| Crystal | Space group | Case | lab value | Theory | Remark | Result |
|---|---|---|---|---|---|---|
| ordered SnS$_{1.5}$Se$_{0.5}$ | P3m1 | -3% biaxial strain in the (11-20) plane | - | PBE+D3(BJ) | - | theoretical bandgap 0.20 eV |
| K$_2$PbSiO$_4$ | Pmmm | - | - | PBE+D3 | - | density of states within about 0.2 eV of the Fermi energy 0.256 states/eV per atom |
| pyrochlore In$_2$Ge$_2$O$_7$ | - | - | - | DFT-PBE | doubtful | directionally averaged hole effective mass (harmonic mean) 1.863 m_0 |
| Sr$_3$Ni$_2$O$_5$ | Immm | -2.4% biaxial strain in the (100) plane | - | vdW-DF2 | doubtful | density of states within about 0.2 eV of the Fermi energy 0.400 states/eV per atom; spin polarization ratio near the Fermi energy -53.21 % |
| K3NaS2O8 | P-3m1 | -1.2% biaxial strain in the (10-10) plane | unstrained K3NaS2O8 (P-3m1): volume 14.59 Å³/atom (diffraction) | PET-OMAD-S (machine-learned potential) | - | cell volume per atom 14.3 Å^3/atom |
| La2TiRuO6 | P4/mmm | - | - | DFT-PBEsol | - | density of states within about 0.2 eV of the Fermi energy 0.290 states/eV per atom |
| PdCo$_2$PtGe$_2$ | P-6m2 | - | - | DFT-PBE | - | cell volume per atom 14.0 Å^3/atom |
| Nb$_3$WSi$_8$ | Immm | on the lattice of Mo3WSi8 | - | DFT-PBE | - | density of states within about 0.4 eV of the Fermi energy 0.274 states/eV per atom |
| ZrSn$_2$S$_6$ | C2/m | - | - | HSE06@PBE | - | theoretical bandgap 1.59 eV |
| WMoS$_2$Se$_2$ | - | 2D sheet, +1.5% biaxial strain in its plane | - | DFT-PBEsol | - | softest optical mode frequency at q = 0 (negative if unstable) 112.7 1/cm |
| B1 RbCl | - | at 4.5 GPa | RbCl (Fm-3m) at ambient pressure: volume 35.60 Å³/atom (diffraction) | DFT (LDA) | - | cell volume per atom 28.1 Å^3/atom |
| WTi$_2$SnS$_8$ | C2/m | -1% uniaxial strain along [001] | - | DFT-PBE | - | maximum first-shell bond length around titanium 2.460 angstrom; strain averaged over the two transverse directions 0.196 % |
| Mo4Ag | I4/mmm | - | - | DFT-PBE | - | density of states within about 0.2 eV of the Fermi energy 0.912 states/eV per atom |
| Pb$_2$BiTaO$_6$ | Amm2 | +1% biaxial strain in the (001) plane, other dimensions held | - | MACE-MPA-0 (machine-learned potential) | - | strain energy per atom 2.046 meV per atom; mean in-plane normal stress in the tension-positive convention 1.823 GPa |
| Mn$_8$Fe$_7$Ni | Pm-3m | - | - | DFT-PBE | - | cell length a 5.649 angstrom |
| Fe$_2$CoNi | Amm2 | - | - | DFT-r2SCAN | doubtful: it relaxed to a cell whose proportions differ from the given one's by over 8% | net spin moment 2.14 Bohr magnetons per atom |